Computed values

crystal & space group & case & method & remark & result & lab value \\
\hline
Mo$_2$TaNb & Fm-3m & - & GGA-PBEsol & - & density of states within about 0.2 eV of the Fermi level 0.587 states/eV per atom; Drude plasma energy (mean over directions) 8.246 eV; resistivity times mean free path, ρλ (mean over directions) 6.520 10⁻¹⁶ Ω m² & - \\
CuCaO$_2$ & P4/mmm & at 5 GPa & r²SCAN & without LO-TO splitting & highest zone-center phonon frequency 631 cm⁻¹ & CuCaO2 (infinite-layer, P4/mmm): highest zone-centre phonon = 573 cm⁻¹ (film, 300 K, infrared reflectivity) \\
BaSr2Hg3 & P-3m1 & - & PET-OMAD-S (machine-learned potential) & - & formation energy -0.6 eV per atom & - \\
B32 InNa & - & -1.2% biaxial strain in the (001) plane & GGA-PBEsol & - & density of states within about 0.2 eV of the Fermi level 0.229 states/eV per atom; mean Fermi velocity 7.436 10⁵ m/s; Drude plasma energy (mean over directions) 3.737 eV; Drude plasma energy (in the basal plane) 3.648 eV; Drude plasma energy (along c) 3.910 eV; resistivity times mean free path, ρλ (mean over directions) 29.12 10⁻¹⁶ Ω m² & - \\
ScInAlN3 & P3m1 & +1% uniaxial strain along [0001] & GGA-PBEsol & - & transverse speed of sound in a polycrystal 4.589 km/s; elastic Debye temperature 687.4 K & - \\
GaBNP & P3m1 & +1.5% biaxial strain in the (0001) plane & GGA-PBEsol & - & hole mass (harmonic mean over directions) 0.386 m_e; shear modulus (Hill average) 114.8 GPa; Young's modulus (Hill average) 274.4 GPa; elastic constant C11 320.3 GPa; elastic constant C12 61.23 GPa & - \\
Al$_3$Cu & I4/mmm & on the lattice of TiAl3 & GGA-PBEsol & - & mean distance to the nearest neighbour 2.697 Å; mean distance from the Cu site to its 12 nearest neighbours 2.808 Å & - \\
NaTl-type ZnLi & Fd-3m & - & PW91 & - & density of states within about 0.2 eV of the Fermi level 0.316 states/eV per atom; mean Fermi velocity 9.903 10⁵ m/s & - \\
Al & Fm-3m & - & DFT-LDA & - & density of states within about 0.4 eV of the Fermi level 0.420 states/eV per atom & - \\
CsCl-type AlRu & - & - & PW91 & - & volume 14 Å³ per atom & volume = 13.39 Å³/atom (diffraction) \\
SnSi$_7$ & P-4m2 & - & DFT-LDA & - & calculated band gap 0.2 eV & - \\
ZnMgSSe & P3m1 & -1% biaxial strain in the (0001) plane & WC & - & volume 23 Å³ per atom & - \\
GaInN$_2$ & R3m & +1% uniaxial strain along [0001], other dimensions held & PET-OMAD-S (machine-learned potential) & - & energy relative to the unstrained cell 1.271 meV/atom; uniaxial stress, positive in tension 3.001 GPa & - \\
TiWC & Cmmm & - & GGA-PBEsol & - & density 10.77 g/cm³; mean distance to the nearest neighbour 2.059 Å; lattice constant a 6.958 Å; lattice constant b 7.025 Å; lattice constant c 3.075 Å; mean distance from the W site to its 3 nearest neighbours 2.084 Å & - \\
rocksalt MgO & - & -1.2% biaxial strain in the (111) plane & rigid-ion Morse (force field) & - & energy relative to the unstrained cell 3.041 meV/atom; mean in-plane stress, positive in tension -4.345 GPa & - \\
YGa2 & P6/mmm & -2.25% biaxial strain in the (11-20) plane, other dimensions held & DFT-LDA & - & mean Fermi velocity 6.402 10⁵ m/s & - \\
CsO$_3$Cl & R3m & - & MS2 & - & formation energy -0.7 eV per atom & formation enthalpy = -412 kJ/mol (298.15 K) \\
CaC2-type YC$_2$ & - & -1% uniaxial strain along [001] & r²SCAN & - & calculated band gap 0.0 eV & unstrained YC2 (I4/mmm): band gap = 0 eV (a metal, no gap) \\
GaBP$_2$ & R3m & +3% biaxial strain in the (0001) plane & PBE+D3(BJ) & - & bulk modulus 87 GPa & - \\
alpha-AlLiO$_2$ & - & - & PET-OMAD-S (machine-learned potential) & - & shear modulus (Hill average) 96.80 GPa; Young's modulus (Hill average) 236.0 GPa; elastic constant C11 410.3 GPa; elastic constant C12 82.21 GPa; elastic constant C13 24.75 GPa; elastic constant C33 237.4 GPa & - \\
TiWCSi & Pmm2 & - & GGA-PBEsol & - & bulk modulus 209 GPa & - \\
Hf$_2$Ge & I4/mcm & - & DFT-LDA & - & formation energy -0.7 eV per atom & - \\
normal spinel Al$_2$MgO$_4$ & - & - & GGA-PBEsol & - & lowest optical phonon at the zone centre (negative if imaginary) 254.3 cm⁻¹; mean lattice thermal conductivity at 300 K 34.41 W/(m K); mean lattice thermal conductivity at 300 K with a single isotope of each element 34.83 W/(m K) & thermal conductivity = 19 W/(m K) (295 K) \\
TaZr$_2$C$_3$ & P-3m1 & - & GGA-PBEsol & - & resistivity from phonons at 300 K (in the basal plane) 20.14 μΩ cm; resistivity from phonons at 300 K (along c) 17.38 μΩ cm; electron-phonon coupling constant λ 0.466; electrons' mean free path at 300 K 7.219 nm & - \\